{"compound": "MnMoWV", "space_group": "P4_2/mmc", "system": "-1% strain applied along the [001] axis", "method": "r2SCAN", "cell volume per atom [Å^3/atom]": 13.8}
{"compound": "AgAu5Pd6", "space_group": "P2/m", "method": "PBEsol", "cell volume per atom [Å^3/atom]": 15.7}
{"compound": "ReSTe", "space_group": "P6_3mc", "method": "r2SCAN+rVV10", "cell volume per atom [Å^3/atom]": 20.9, "lab value": "ReSTe (F-43m): volume = 21.11 Å³/atom (296 K, diffraction)"}
{"compound": "ordered CuGa0.5Al0.5Se2", "space_group": "Aem2", "system": "(001) biaxial strain, ε = +3.6%", "method": "PBEsol", "cell volume per atom [Å^3/atom]": 22.2}
{"compound": "orthorhombic HgO", "system": "-0.75% strain applied along the [100] axis", "method": "rev-vdW-DF2", "cell volume per atom [Å^3/atom]": 16.6, "lab value": "unstrained HgO (Pnma): volume = 16.07 Å³/atom (diffraction)"}
{"compound": "GaMn3Zr2", "space_group": "P6_3/mmc", "method": "PBE", "cell volume per atom [Å^3/atom]": 14.9}
{"compound": "In6S7", "space_group": "P2_1/m", "system": "+0.8% strain applied along the [010] axis", "method": "PBEsol", "cell volume per atom [Å^3/atom]": 22.6, "lab value": "unstrained In6S7 (P21/m): volume = 22.86 Å³/atom (diffraction)"}
{"compound": "AlPdAg5", "space_group": "P1", "system": "8 GPa", "method": "PBEsol", "cell volume per atom [Å^3/atom]": 15.2}
{"compound": "C6Cl4BrNO", "space_group": "P2_1", "method": "r2SCAN+D3(BJ)-ATM", "cell volume per atom [Å^3/atom]": 17.8}
{"compound": "PbAg2CaSSe3", "space_group": "P1", "system": "1.5 GPa", "method": "PET-MAD-S 1.6 (machine-learned potential)", "cell volume per atom [Å^3/atom]": 24.7}
{"compound": "KSeO4", "space_group": "P-1", "system": "+2.25% strain applied along the [100] axis", "method": "PET-MAD-S 1.6 (machine-learned potential)", "cell volume per atom [Å^3/atom]": 17.2}
{"compound": "GaRu3Ge2", "space_group": "P-6m2", "method": "r2SCAN", "cell volume per atom [Å^3/atom]": 16.6}
{"compound": "In2SnSTe2", "space_group": "P3m1", "method": "PBEsol", "cell volume per atom [Å^3/atom]": 27.3}
{"compound": "V2MgP2O10", "space_group": "C2/m", "system": "+2% strain applied along the [010] axis", "method": "HSE06", "cell volume per atom [Å^3/atom]": 11.8}
{"compound": "Fe2NbSi", "space_group": "Fm-3m", "method": "PBEsol", "cell volume per atom [Å^3/atom]": 12.0}
{"compound": "PrCsS2", "space_group": "R-3m", "method": "PBEsol+U", "cell volume per atom [Å^3/atom]": 30.5}
{"compound": "NbNaO3", "space_group": "Pm-3m", "method": "r2SCAN+D3(BJ)", "cell volume per atom [Å^3/atom]": 12.2, "lab value": "volume = 12.24 Å³/atom (diffraction)"}
{"compound": "Ti2Al3Ta2", "space_group": "R-3m", "method": "AM05", "cell volume per atom [Å^3/atom]": 16.2}
{"compound": "ordered Ba3Si0.5Ge0.5O", "space_group": "I-42m", "system": "+1.5% strain applied along the [110] axis", "method": "PET-OMat-S (machine-learned potential)", "cell volume per atom [Å^3/atom]": 32.1}
{"compound": "MnNi3Te2Se2", "space_group": "Cmm2", "method": "HSE06", "cell volume per atom [Å^3/atom]": 20.5}
{"compound": "PdNi2CuIn2", "space_group": "Cmmm", "method": "PBEsol", "cell volume per atom [Å^3/atom]": 16.7}
{"compound": "Ga2Ni2ScSr", "space_group": "P-3m1", "method": "SevenNet-l3i5 (machine-learned potential)", "cell volume per atom [Å^3/atom]": 19.4}
{"compound": "NaSbO3", "space_group": "Cmcm", "system": "+2% strain applied along the [010] axis", "method": "SevenNet-l3i5 (machine-learned potential)", "cell volume per atom [Å^3/atom]": 12.1, "lab value": "unstrained NaSbO3 (R-3): volume = 12.92 Å³/atom (diffraction)"}
{"compound": "SnHgAg2STe3", "space_group": "Cm", "system": "(010) biaxial strain, ε = -0.8%", "method": "r2SCAN", "cell volume per atom [Å^3/atom]": 31.1}
{"compound": "Co5Ti", "space_group": "Cm", "system": "(010) biaxial strain, ε = +0.75%", "method": "PBEsol", "cell volume per atom [Å^3/atom]": 11.0}
{"compound": "ordered HgSn0.5Ge0.5Sb1.5P0.5", "space_group": "P1", "method": "MACE-MPA-0 (machine-learned potential)", "cell volume per atom [Å^3/atom]": 31.5}
{"compound": "Nb4O5", "space_group": "P4_2/nmc", "system": "(100) biaxial strain, ε = +1.2%", "method": "PET-MAD-S 1.6 (machine-learned potential)", "cell volume per atom [Å^3/atom]": 12.0, "lab value": "unstrained Nb4O5 (P42/nmc): volume = 11.83 Å³/atom (diffraction)"}
{"compound": "Cu3LaP2", "space_group": "P-3m1", "method": "PET-OMat-S (machine-learned potential)", "cell volume per atom [Å^3/atom]": 16.1}
{"compound": "Mn2AlB2 MAB phase", "space_group": "Cmmm", "system": "+1.2% biaxial strain in the (001) plane", "method": "r2SCAN", "cell volume per atom [Å^3/atom]": 9.1, "lab value": "unstrained Mn2AlB2 (Cmmm): volume = 9.35 Å³/atom (diffraction)"}
{"compound": "SiCl4", "space_group": "I-43m", "system": "2 GPa", "method": "HSE06+D3", "cell volume per atom [Å^3/atom]": 27.9}
{"compound": "orthorhombic Al6Mn", "system": "-1.6% strain applied along the [010] axis", "method": "HSE06", "cell volume per atom [Å^3/atom]": 14.8}
{"compound": "C4H9N7", "space_group": "P2_1/m", "system": "8 GPa", "method": "rVV10", "cell volume per atom [Å^3/atom]": 7.0, "lab value": "C4H9N7 (P21/m) at ambient pressure: volume = 9.42 Å³/atom (273 K, diffraction)"}